DFT results

Q: What does r2SCAN meta-GGA give for KCu4Te4 (Pmma)?
A: The volume is 28.1 Å³/atom.

Task: estimate the r2SCAN meta-GGA result for Be3 Fe1 V2 (P63/mmc, no. 194).
Answer: shear modulus 111.2 GPa and Young's modulus 265 GPa

Q: What does r2SCAN meta-GGA give for Ce1 Co2 Si2 (I4/mmm, no. 139) (spin polarization neglected)?
A: The volume is 14.9 Å³/atom.
Measurements on Ce1 Co2 Si2 (I4/mmm) find a volume of 15.34 Å³/atom (diffraction).

Q: What does r2SCAN meta-GGA give for ilmenite NaBiO3 (R-3)?
A: The shear modulus is 32 GPa and the Young's modulus is 82 GPa.

Q: What does r2SCAN meta-GGA give for SrSn2As2 (P-3m1)?
A: The energy of formation is -0.59 eV/atom.

Q: What does PBEsol+DMFT at 600 K with a fixed double counting give for Co8Ni3Cu3 (P-6m2)?
A: The magnetic ions' share of the states at the poorer edge of the gap by DMFT, taken as 0 if there is no gap or a wide band sets it is 0.0 %.

Task: estimate the r2SCAN meta-GGA result for CsCl-type YTl (spin polarization neglected).
Answer: density 9.01 g/cm³, cohesive energy 3.56 eV/atom and states at Fermi level 0.69 per eV per atom

Q: What does vdW-DF3-opt2 give for H2 Mg4 O5 (P-3m1, no. 164)?
A: The energy of formation is -2.42 eV/atom.

Q: What does r2SCAN meta-GGA give for Pr2MgO4 (Cmce)?
A: The density is 6.57 g/cm³ and the energy above competing phases is 35 meV/atom.

Q: What does r2SCAN meta-GGA give for Fe1 H3 Sc1 (Pm-3m, no. 221)?
A: The theoretical band gap is 0.00 eV.

Q: What does DFT (PBE) give for KGaSe2 (I4/mcm) (no spin)?
A: The volume is 27.5 Å³/atom.

Task: estimate the r2SCAN+U result for sodium uranate(V) (Pnma, no. 62).
Answer: net moment 0.00 μB/atom